DFT results

Experimentally, unstrained LuTaO4 (phase not stated) has a density of 9.75 g/cm³. With hybrid DFT (HSE06), we obtain for M-type LuTaO4 (+0.5% biaxial strain in the (001) plane) an a-axis lattice constant of 6.957 angstrom, a unit-cell edge length b of 10.93 angstrom, a lattice parameter c of 5.029 angstrom, a calculated density of 9.666 g/cm^3, an avg. NN distance rNN of 1.956 angstrom and a minimum first-shell distance around O of 1.863 angstrom.

With PET-OMat-S (machine-learned potential), we obtain for L21 TaCo2Al (+1% biaxial strain in the (001) plane, other dimensions held) an energy relative to the unstrained structure of 3.577 meV/atom and an average of the two in-plane principal stresses (tension taken as positive) of 4.331 GPa.

With PET-OMat-S (machine-learned potential), we obtain for Sr4CoAg3 (R-3m, #166) (remark: not the ground state) an arithmetic mean of the Voigt and Reuss shear moduli of 13.60 GPa, a VRH Young's modulus of 34.79 GPa, an elastic stiffness constant C11 of 44.33 GPa, an elastic stiffness constant C12 of 18.05 GPa, an elastic stiffness constant C13 of 16.47 GPa and an elastic stiffness constant C33 of 45.66 GPa.

With hybrid DFT (HSE06), we obtain for Nb3InN (Cmcm, #63) a Debye temperature from elastic constants of 327.7 K.

With PET-OMat-S (machine-learned potential), we obtain for CrVZrN3 (P3m1, #156) an elastic stiffness constant C44 of 142.0 GPa, a Voigt-Reuss-Hill Poisson ratio ν_VRH of 0.274, a longitudinal acoustic velocity (polycrystalline average) of 7.615 km s⁻¹, a polycrystalline shear wave velocity of 4.248 km s⁻¹ and a Debye temperature from elastic constants of 656.7 K.

With DFT-PBEsol, we obtain for Ba4AgAu2Bi (R-3m, #166) a heat of formation of -0.6 eV atom⁻¹.

With DFT-PBEsol, we obtain for Cs2CaClI3 (Immm, #71) a volume per atom of 44 A^3/atom.

Experiment gives unstrained C12H10Cl2HgN2O4 (P-1) a volume of 11.63 Å³/atom (298 K, diffraction). Calculations on C12H10Cl2HgN2O4 (P-1) (-4.5% biaxial strain in the (001) plane) with PET-OMat-S+D3(BJ) (machine-learned potential) yield a volume per atom of 11 A^3/atom.

Calculations on TaNi6Ge (P4/mmm, #123) with DFT-PBEsol yield a volume per atom of 11 A^3/atom.

With N12, we obtain for CaLaCo2Si4 (Amm2) a heat of formation of -0.8 eV atom⁻¹.

With DFT-PBEsol, we obtain for ordered Sb1.5PAs1.5Ga (Cm, #8) a theoretical energy band gap of 0.0 eV.

Calculations on NaMoIn2F6 (P4/mmm) (P4/mmm order with 33% unlike pairs) with PBEsol+DMFT yield a maximum PM-phase persistent d-shell moment of 2.881 μB and a maximum equal-time d-shell moment of 2.971 μB.